Computed values

Within G0W0@r2SCAN (with r2SCAN's spin-orbit coupling added), triclinic AuN2O4Tl (P-1) is found to have a smallest direct bandgap in single-shot GW (G₀W₀) with spin–orbit effects of 2.99 eV and a theoretical Eg,dir − Eg (G0W0+SOC) of 0.04 eV.
Within r2SCAN meta-GGA, orthorhombic Cu2MgO4Ti (Pnnm) (spin polarization neglected) is found to have a crystallographic density Dx of 4.84 g/cm^3 and an atomization energy per atom of 5.39 eV/atom.
orthorhombic K2Pt3S4 (Fddd) was studied in HSE06 hybrid DFT, where its theoretical energy band gap equals 2.5 eV.
KBF4 (I-4) was studied in r2SCAN meta-GGA, where its mean atomic volume equals 13 Å3/atom. In experiments on KBF4 (Pnma), the volume is 13.97 Å³/atom (diffraction).
Within r2SCAN meta-GGA, tetragonal Co2MnRh3 (P4/mmm) is found to have a largest atom-resolved magnetic moment of 3.67 Bohr magnetons, a saturation magnetization of 0.39 T, a modulus of the electron spin polarization P(EF) of 48 % and an energy by which FM order is favored over the best competing order of -83 meV per magnetic atom.
tetragonal Pb2Pt (I4/mcm) was studied in the RPA on formation and cohesion (on PBEsol's orbitals), where its RPA-calculated E_form equals -0.19 eV/atom.
Within HSE06 hybrid DFT, cubic BaHf2O6Ra (Fm-3m) is found to have an optical dielectric constant of 4.17, a frequency of the lowest Γ-point optical mode of 95 cm-1 and a maximum zone-center phonon frequency with LO-TO splitting of 804 cm-1.
triclinic O7Pb2Rb4Ti3 (P-1) (spin polarization neglected) was studied in r2SCAN+rVV10, where its crystallographic density Dx equals 4.70 g/cm^3 and its atomization energy per atom equals 5.13 eV/atom.
Within r2SCAN with spin-orbit coupling, self-consistent, tetragonal BiF5MnSr3 (P4/nmm) is found to have a MAE per unit volume K in r2SCAN with self-consistent spin-orbit coupling of 1.45 MJ/m³ and a MCA energy per magnetic atom calculated self-consistently with r²SCAN of 1.712 meV.
KNbO3 (Amm2) was studied in DFT (PBE), where its crystallographic density Dx equals 4.44 g/cm^3 and its atomization energy per atom equals 5.97 eV/atom. In experiments on it, the density is 4.62 g/cm³ (distorted perovskite).
monoclinic K2S3Ti (C2/m) was studied in DFT (PBE), where its magnetic moment equals 0.0 Bohr magnetons per atom.
trigonal B2O6PbSn (P-31c) was studied in r2SCAN meta-GGA, where its magnetic moment equals 0.0 Bohr magnetons per atom.
Within r2SCAN meta-GGA, rhombohedral yttrium monoaluminate (R-3c) is found to have a magnetic moment of 0.0 Bohr magnetons per atom.
orthorhombic AgBiBr2S (Cmcm) was studied in optB86b-vdW, where its formation energy per atom equals -0.5 eV/atom.
tetragonal AgBa2O6Ta (I4/mmm) was studied in r2SCAN meta-GGA, where its mean atomic volume equals 14 Å3/atom.
Within r2SCAN+rVV10, K4PdP2S8 (P-1) is found to have a formation energy per atom of -1.0 eV/atom.
Nb2Ru3Ge2 (R3m) was studied in r2SCAN meta-GGA, where its formation energy per atom equals -0.5 eV/atom.
Within r2SCAN meta-GGA, TlCu2S2 (I4/mmm) is found to have a formation energy per atom of -0.4 eV/atom.
Within DFT (PBE), tetragonal Mn2NRh2 (I4/mmm) is found to have a largest atom-resolved magnetic moment of 2.47 Bohr magnetons, a saturation magnetization of 0.00 T, a modulus of the electron spin polarization P(EF) of 0.0 % and an energy by which FM order is favored over the best competing order of -139 meV per magnetic atom.
monoclinic CoNiPd2Sn4 (P2/m) was studied in r2SCAN meta-GGA, where its compression modulus equals 123 GPa.
tetragonal AuNdPd2 (P4/mmm) was studied in r2SCAN meta-GGA, where its mean atomic volume equals 19 Å3/atom.
Within DFT (PBE), monoclinic BaCsTaTe4 (P21/m) is found to have a crystallographic density Dx of 5.08 g/cm^3, a formation energy with respect to competing phases of 5 meV per atom and an atomization energy per atom of 3.86 eV/atom.
monoclinic NiO3Rb2 (C2/c) was studied in r2SCAN+U, where its crystallographic density Dx equals 4.63 g/cm^3 and its formation energy with respect to competing phases equals 75 meV per atom.
Y2Hf4O11 (Cm) was studied in DFT (PBE), where its mean atomic volume equals 12 Å3/atom.